Calculated properties

Task: estimate the r2SCAN result for Pb₂SnF₆ (space group Imm2).
Answer: formation energy -2.5 eV/atom

Task: estimate the r2SCAN+rVV10 result for MnSeO₃ (manganese(II) selenite) (space group Pnma).
Answer: largest altermagnetic splitting 0.05 eV, mean altermagnetic splitting 0.010 eV and lead of the best altermagnetic order over the best other 10.7 meV per magnetic atom

Task: estimate the r2SCAN result for CeNi₄Ga (space group Cmmm).
Answer: density 8.81 g/cm³, energy above competing phases -21 meV/atom, cohesive energy 4.68 eV/atom and states at Fermi level 0.90 per eV per atom

Q: What does PBE give for Ca₃Mg (space group Pm-3m)?
A: The density is 1.65 g/cm³, the energy above competing phases is 35 meV/atom, the cohesive energy is 1.82 eV/atom and the states at Fermi level is 1.32 per eV per atom.

Task: estimate the r2SCAN+rVV10 result for Cr₂Te₂Cl (space group Pnma).
Answer: density 5.53 g/cm³, energy above competing phases 54 meV/atom, cohesive energy 3.46 eV/atom and states at Fermi level 0.31 per eV per atom

Task: estimate the r2SCAN result for Hf₂N (dihafnium nitride) (space group P-3m1).
Answer: formation energy -1.4 eV/atom

Q: What does r2SCAN give for Pb5Fe2O7Cl2 (space group I4/mmm)?
A: The magnetic moment is 0.0 μB/atom.

Q: What does r2SCAN+rVV10 give for MnCu₃Ge₂ (space group P4mm)?
A: The largest atomic moment is 3.60 μB, the magnetisation is 0.50 T, the size of the spin polarisation at Fermi level is 12 % and the lead of parallel spins over the best other order is 15 meV per magnetic atom.

Measurements on K2SO4 (Pnma) find a volume of 15.17 Å³/atom (50 K, diffraction).
Q: What does r2SCAN give for K₂SO₄ (sulfate of potash) (space group Fd-3m)?
A: The volume is 15 Å³/atom.

Q: What does r2SCAN give for WRe₂Ni (space group Cmcm)?
A: The bulk modulus is 324 GPa.

Q: What does PBE give for Na₂Cr₂GeO₆ (space group C2)?
A: The computed least direct gap is 2.24 eV.

Q: What does PBE give for Cs₂NbF₆ (space group C2/m)?
A: The computed least direct gap is 0.30 eV.

In the lab, AlF3 (R-3c) shows a band gap of 11.0 eV (approximate value).
Q: What does DD-RSH-CAM give for rhombohedral aluminum trifluoride?
A: The computed band gap is 15.5 eV.

Task: estimate the r2SCAN+U result for ZnMo2O2(P2O7)2 (space group P-421c).
Answer: density 2.48 g/cm³ and energy above competing phases 57 meV/atom

Task: estimate the r2SCAN+rVV10 result for BaTaO₂(OH)₃ (space group P1).
Answer: formation energy -2.3 eV/atom

Task: estimate the r2SCAN result for LiInO2 (space group I41/amd).
Answer: density 5.85 g/cm³

Q: What does r2SCAN give for ordered YMg₀.₅Zn₀.₅Co₂ (space group Pmm2)?
A: The magnetic moment is 0.8 μB/atom.

Q: What does r2SCAN give for Lu₂MnPt₂ (space group Immm)?
A: The volume is 20 Å³/atom.

Q: What does r2SCAN give for BaGe₅ (space group Imma)?
A: The formation energy is -0.2 eV/atom.

Experiment gives AgI (iodargyrite, P63mc) a formation enthalpy of -14.91 kcal/mol, or -0.3233 eV/atom (298 K).
Q: What does r2SCAN+rVV10 give for AgI (silver(I) iodide) (space group Cmcm)?
A: The formation energy is -0.2 eV/atom.

Q: What does r2SCAN+D4 give for IrTe₂I (space group Pca2₁)?
A: The density is 8.60 g/cm³.

Q: What does r2SCAN+rVV10 give for PbThF₆ (space group I4₁/amd)?
A: The magnetic moment is 0.0 μB/atom.

Q: What does r2SCAN give for MgCoGa5 (space group P4/mmm)?
A: The volume is 16 Å³/atom.

Task: estimate the r2SCAN+U result for Co(ClO₂)(ClO₄)Cl (space group P-1) (element: Cl).
Answer: field gradient Vzz at Cl 30.02 10²¹ V/m², asymmetry η of the gradient at Cl 0.97, quadrupole coupling of ³⁵Cl 59.30 MHz and quadrupole resonance frequency of ³⁵Cl 33.97 MHz